Calculated properties

SrPd2Cd2 (space group I4/mmm) by DFT-r2SCAN => computed bandgap energy 0.00 eV
Cl1 Fe1 Mo1 O4 (space group P4/nmm) by r2SCAN+rVV10 => largest site-resolved magnetic moment 3.80 μB, net magnetization 0.00 T, E(lowest non-FM order) − E(FM) -46 meV per magnetic atom
CoF<sub>2</sub> (space group P-3m1) by DFT-r2SCAN => theoretical density 4.67 g/cc, formation energy ΔE<sub>cp</sub> relative to the most competing phases 50 meV per atom, atomization energy per atom 4.36 eV/atom [lab value: CoF2 (P42/mnm): density = 4.5 g/cm³, cohesive energy = 4.37 eV per atom (heats of formation)]
LiGaO<sub>2</sub> (space group P4<sub>1</sub>2<sub>1</sub>2) by DFT-PBEsol => volume per atom 11.2 Å³/atom [lab value: LiGaO2 (Pna21): volume = 10.75 Å³/atom (diffraction)]
Cs<sub>3</sub>AuSn<sub>4</sub> (space group R3m) by DFT-HSE06 => computed min. direct gap 1.49 eV
Bi<sub>2</sub>Br<sub>3</sub>F<sub>3</sub> (space group P2<sub>1</sub>), NSP calculation by DFT-PBE => computed min. direct gap 2.83 eV
Tl<sub>3</sub>OBr (space group P6<sub>3</sub>/mmc) by r2SCAN+rVV10 => theoretical density 8.88 g/cc, formation energy ΔE<sub>cp</sub> relative to the most competing phases 9 meV per atom, atomization energy per atom 3.06 eV/atom
Ca<sub>3</sub>YMg<sub>4</sub> (space group Im-3m), NSP calculation by DFT-PBE => theoretical density 2.12 g/cc, atomization energy per atom 2.07 eV/atom, electronic DOS g(E<sub>F</sub>) 1.05 per eV per atom
NaV<sub>2</sub>O<sub>5</sub> (space group C2/m) by DFT-r2SCAN => volume per atom 11.8 Å³/atom [lab value: NaV2O5 (Pmmn): volume = 12.12 Å³/atom (diffraction)]
Ag<sub>5</sub>Gd<sub>2</sub>In<sub>3</sub>O<sub>10</sub> (space group R-3m) by DFT-r2SCAN => computed min. direct gap 0.87 eV
Tl<sub>2</sub>HgBr<sub>4</sub> (space group Fd-3m) by r2SCAN+rVV10 => shear modulus G 2 GPa, E-modulus 6 GPa
Zr<sub>6</sub>Ni<sub>7</sub>Be<sub>16</sub> (space group Fm-3m) by DFT-r2SCAN => theoretical density 5.52 g/cc, formation energy ΔE<sub>cp</sub> relative to the most competing phases 10 meV per atom, atomization energy per atom 4.77 eV/atom, electronic DOS g(E<sub>F</sub>) 0.22 per eV per atom
NdHfN<sub>2</sub> (space group R-3m) by DFT-PBE (remark: 4f moments left out) => net magnetic moment μ 0.00 μB/atom
BaOs<sub>4</sub>B<sub>4</sub> (space group P4<sub>2</sub>/n) by DFT-PBE => net magnetic moment μ 0.00 μB/atom
EuGa<sub>2</sub>Se<sub>4</sub> (space group Cccm) by r2SCAN+U, with Eu²⁺ and U = 5 eV => lowest empty 4f level in r2SCAN+U 10.1 eV, highest filled 4f level in r2SCAN+U -0.4 eV
CuAlCr2Se4 (space group I-4) by r2SCAN+rVV10 => formation energy per atom -0.58 eV/atom